First-principles data

With r2SCAN+rVV10, we obtain for Na₅InSe₄ [I222, no. 23] a mean atomic volume of 27.3 Å³/atom. Calculations on Ba₂AgReO₆ [R-3, no. 148] with DD-r2SCANH with spin-orbit coupling yield a DD-r²SCANH direct–fundamental gap difference E_g,dir − E_g of 0.00 eV. With G0W0 with spin-orbit coupling, we obtain for Cs2NaYI6 [Fm-3m] a theoretical E_gap of 5.28 eV. Measurements on Cs2NaYI6 (P21/c) find an optical gap of 3.65 eV (powder, diffuse reflectance). Calculations on CaLaMn₂Ge₄ [I-4m2, no. 119] with DFT-r2SCAN yield a density ρ of 5.76 g/cm³, a cohesive energy of 4.08 eV/atom and a density of states at the Fermi energy of 0.332 per eV per atom. Calculations on ZrPdSn [F-43m] with r2SCAN with spin-orbit coupling yield a r2SCAN valence-band split-off energy of 0.120 eV, a r2SCAN spin splitting at the valence band maximum of 2 meV, a r²SCAN spin-splitting energy ΔE at the CBM of 4 meV, an α_R (CBM, r2SCAN) of 0.20 eV Å and a single-axis share of the spin texture at the conduction band minimum in r²SCAN of 50 %. Calculations on Ba₅(O₂)₄(OH)₂ [P1, no. 1] with DFT-r2SCAN yield a mean atomic volume of 15.6 Å³/atom. With DFT-PBE, we obtain for Ti4B2O3 [P-3m1] a total magnetic moment per atom of 0.00 μB/atom. Calculations on Yb₃AgIn₂ [P-3m1, no. 164] with DFT-r2SCAN yield a density ρ of 9.17 g/cm³, an E_compound − E_competing phases of 0 meV/atom, a cohesive energy of 2.82 eV/atom and a density of states at the Fermi energy of 0.77 per eV per atom.